YTiN (space group P4/nmm) was studied in r2SCAN+SOC, where its theoretical bandgap energy equals 0.00 eV.
Within PBEsol, LiCa2NS (space group P4/mmm) is found to have an elastic stiffness constant C33 of 129.8 GPa, an elastic stiffness constant C44 of 37.63 GPa, a polycrystalline Poisson's ratio ν (Hill average) of 0.198, a polycrystalline longitudinal sound velocity of 7.253 km/s, a polycrystalline transverse sound velocity of 4.449 km/s and a θD^el of 566.9 K.
Within PBEsol, La4SnGe3 (space group Cm) is found to have a mean atomic volume of 27.3 A^3/atom.
Nb4V3Mo2 (space group P-3m1) was studied in r2SCAN, where its average DOS within approximately ±0.2 eV of the Fermi level equals 1.099 states/eV per atom.
FrK2TaO4 (space group I-42m) was studied in r2SCAN, where its hole effective mass mh* harmonically averaged over directions equals 2.785 m_0.
Within r2SCAN, LaFeSi3 (space group Fmm2) is found to have an average DOS within approximately ±0.4 eV of the Fermi level of 0.451 states/eV per atom and a highest Gamma-point phonon wavenumber of the calculated cell of 376.9 cm^-1.
FrAgS (space group Cmcm) was studied in r2SCAN, where its mean atomic volume equals 35.6 A^3/atom.
Experiment gives SrTe (Fm-3m) a smallest direct gap of 3.6 eV (optical spectroscopy). Within GW (G₀W₀@HSE06), CsCl-type SrTe is found to have a theoretical direct gap Eg,dir of 1.596 eV.
ZrIr2Zn (space group P4/mmm) was studied in LDA, where its average DOS within approximately ±0.2 eV of the Fermi level equals 0.220 states/eV per atom.
Within r2SCAN, WRh5 (space group P-62m) is found to have an E_form of -0.18 eV/atom.
Within PBEsol, In5GaS8 (space group I-4) (at 8 GPa) (remark: without LO-TO splitting) is found to have a highest phonon wavenumber at q = 0 (without LO–TO splitting) of 323 cm^-1.
V5Pd (space group Cmmm) (-1.5% uniaxial strain along [001]) was studied in MEAM (force field) (remark: doubtful: it relaxed to a cell whose proportions differ from the given one's by over 8%), where its strain-induced change in total energy equals 0.548 meV per atom and its σ (uniaxial, tension positive) equals -0.894 GPa.